compound, symmetry, case, method, remark, result, experimental value
aluminum gallium oxide (AlGaO3), R-3, -, PBE, -, electron effective mass 0.31 electron masses, -
SnS2, Fd-3m, -, PBE+D3, -, volume 24 Å³ per atom, -
hafnium oxide (HfO2), Pca21, uniaxial strain ∥ [100]: +2.4%, PET-OMat-S (machine-learned potential), without LO-TO splitting, highest zone-center phonon 719 cm⁻¹, "unstrained HfO2 (monoclinic, P21/c): highest zone-centre phonon 774 cm⁻¹ (highest Raman-active mode, Raman spectroscopy)"
CuPt-ordered InAs0.5Sb0.5, -, -, PBE+D3, -, formation energy -0.2 eV per atom, -
intermetallic InPtAgGa, F-43m, same cell size and shape as MgPtAgGa, PBEsol, -, density of states within about 0.2 eV of the Fermi level 0.322 states/eV per atom; mean Fermi velocity 7.076 10⁵ m/s, -
ordered In0.5Ga0.5AlO3, R3, -, SevenNet-l3i5 (machine-learned potential), -, elastic constant C44 87.31 GPa; Poisson's ratio (Hill average) 0.282; longitudinal speed of sound in a polycrystal 7.645 km/s; transverse speed of sound in a polycrystal 4.214 km/s; elastic Debye temperature 648.8 K, -
Ag3AsO4, P-43n, -, SevenNet-l3i5 (machine-learned potential), -, volume 15 Å³ per atom, volume 14.31 Å³/atom (diffraction)
ordered W0.5Mo0.5S0.75Te1.25, Pm, -, optB88-vdW, doubtful: the gap is so narrow that the bands may be inverted, electron effective mass 0.56 electron masses, -